Computed values

HSE06 gives LiCa2AgCl6 (R3) (at 1 GPa) a computed band gap of 5.3 eV.

PBEsol+DMFT gives MnB4 (Pnnm, No. 58) a largest lasting moment of a d shell in the paramagnet of 0.432 μB, a largest instantaneous moment of a d shell of 1.787 μB and a mass enhancement of the quasiparticles of 1.830.

HSE06 predicts that ScWO4 (Cmmm) (remark: without LO-TO splitting) has a highest zone-center phonon frequency of 867 cm-1.

r2SCAN predicts that AuCr3 (Pm-3n, No. 223) (on the lattice of V3Au) has a density of states within about 0.2 eV of the Fermi level of 0.510 states/eV per atom, a shear modulus (Hill average) of 94.48 GPa, a Young's modulus (Hill average) of 236.5 GPa, an elastic constant C11 of 344.8 GPa, an elastic constant C12 of 65.61 GPa and an elastic constant C44 of 72.41 GPa.

PET-OMat-S (machine-learned potential) gives Co3Ru4 (I4/mmm, No. 139) (remark: without LO-TO splitting) a highest zone-center phonon frequency of 244 cm-1.

HSEsol predicts that In2AgAu2Pd (R3m, No. 160) has a computed band gap of 0.0 eV.

HSE12+SOC predicts that La8P4Se2S (C2/m, No. 12) (-2.4% uniaxial strain along [010]) has a computed band gap of 0.0 eV.

rev-vdW-DF2 gives Pb2TlF5 (I4/mmm, No. 139) (on the lattice of CsPb2F5) a bulk modulus of 23 GPa.

r2SCAN+rVV10 predicts that CaPbTl2Se2Br2 (R3m) has a hole mass (harmonic mean over directions) of 0.396 m_e.

rVV10 predicts that WMoTi4Se2Te10 (Cm, No. 8) (-1% uniaxial strain along [010]) has a density of states within about 0.4 eV of the Fermi level of 0.804 states/eV per atom, an energy relative to the unstrained cell of 0.508 meV/atom and a uniaxial stress, positive in tension of -0.701 GPa.

r2SCAN+rVV10 gives Mg2Hg4Se5S (P1) a computed band gap of 0.4 eV.

vdW-DF2 gives AgInS2 (R-3m) (at 8 GPa) a volume of 20 Å³/atom. Measurements on AgInS2 (R-3m) at ambient pressure find a volume of 19.76 Å³/atom (diffraction).

optB88-vdW predicts that AgCuCoSn (Pmmm) (+1.5% shear strain between [010] and [100]) has a lowest optical phonon at the zone centre (negative if imaginary) of 53.55 cm⁻¹.

HSE06 gives Pt7Ti (P-6m2, No. 187) a density of states within about 0.2 eV of the Fermi level of 0.753 states/eV per atom.

BEEF-vdW predicts that CuSnSb2 (I-42d) has a density of states within about 0.2 eV of the Fermi level of 0.563 states/eV per atom.

SCAN predicts that BiPO4 (I41/a, No. 88) has a computed band gap of 4.1 eV. As measured, BiPO4 (P21/c) has a band gap of 3.87 eV (powder, diffuse reflectance).